Computed values

Ca3V2O7 [Cmc2_1] | HSE | computed lowest direct bandgap 2.26 eV
Sr3(BO3)P [P6_3/mmc] | HSE | computed lowest direct bandgap 3.18 eV | bandgap calculated with spin–orbit coupling (SOC) 2.92 eV
minium (trilead tetraoxide) | HSE | computed lowest direct bandgap 2.16 eV | bandgap calculated with spin–orbit coupling (SOC) 2.03 eV [measured: band gap = 2.1 eV (diffuse reflectance spectroscopy)]
Ra3Er2O5Br2 [I4/mmm] | HSE (remark: 4f levels left out) | computed lowest direct bandgap 5.23 eV
Ca2V2O7 [P21/c] | HSE | computed lowest direct bandgap 5.01 eV [measured: Ca2V2O7 (P-1): band gap = 2.67 eV (powder, UV-visible absorption edge)]
Dy2O2(CN2) [P-3m1] | HSE (remark: 4f levels left out) | computed lowest direct bandgap 5.21 eV | bandgap calculated with spin–orbit coupling (SOC) 5.18 eV
BaMn2O3 [Immm] | HSE | computed lowest direct bandgap 3.05 eV | theoretical density 5.80 g/cm3 | energy relative to competing phases 3 meV/atom
Cd(C4H3O2N2)Cl·H2O [P2_1/c] | HSE | computed lowest direct bandgap 4.99 eV | bandgap calculated with spin–orbit coupling (SOC) 4.99 eV
ScInTe3 [Cmc2_1] | HSE | computed lowest direct bandgap 1.43 eV | bandgap calculated with spin–orbit coupling (SOC) 1.02 eV | theoretical density 5.12 g/cm3 | energy relative to competing phases 12 meV/atom
YAsTe [Pnma] | r²SCAN | computed lowest direct bandgap 0.37 eV
CdZnSn2As4 [I-4] | HSE | computed lowest direct bandgap 0.51 eV
Sb4Te3S3 [Cm] | HSE | computed lowest direct bandgap 0.36 eV | bandgap calculated with spin–orbit coupling (SOC) 0.16 eV
perovskite calcium metastannate | HSE | computed lowest direct bandgap 4.36 eV
Rb2Ag2ZrS4 [C222] | r²SCAN+rVV10 | computed lowest direct bandgap 2.73 eV
SrYCuTe3 [Pnma] | HSE | computed lowest direct bandgap 1.25 eV | bandgap calculated with spin–orbit coupling (SOC) 0.99 eV
WTeO6 [P2_1/c] | HSE | computed lowest direct bandgap 3.41 eV | bandgap calculated with spin–orbit coupling (SOC) 3.39 eV
YScO2(O2) [Cm] | HSE | computed lowest direct bandgap 5.60 eV | bandgap calculated with spin–orbit coupling (SOC) 5.47 eV
K2HfO3 [P6_3/mcm] | HSE | computed lowest direct bandgap 5.77 eV | bandgap calculated with spin–orbit coupling (SOC) 5.76 eV
Cu2CdGeTe4 [I-42m] | r²SCAN+rVV10 | computed lowest direct bandgap 0.20 eV | bandgap calculated with spin–orbit coupling (SOC) 0.00 eV
Sb2Te3 [Pnma] | HSE06+D3 | computed lowest direct bandgap 0.91 eV | bandgap calculated with spin–orbit coupling (SOC) 0.54 eV | theoretical density 6.81 g/cm3 | energy relative to competing phases 34 meV/atom [measured: Sb2Te3 (R-3m): band gap = 0.28 eV, density = 6.5 g/cm³ (300 K)]
Hg2Cd2ZnTe5 [I-4m2] | HSE | computed lowest direct bandgap 0.88 eV
beta-hafnium oxyphosphate | HSE | computed lowest direct bandgap 6.89 eV | bandgap calculated with spin–orbit coupling (SOC) 6.71 eV
Tl9NdTe6 [I4/m] | HSE (remark: 4f levels left out) | computed lowest direct bandgap 1.07 eV
Rb2ZrAs2 [Ibam] | r²SCAN | computed lowest direct bandgap 0.94 eV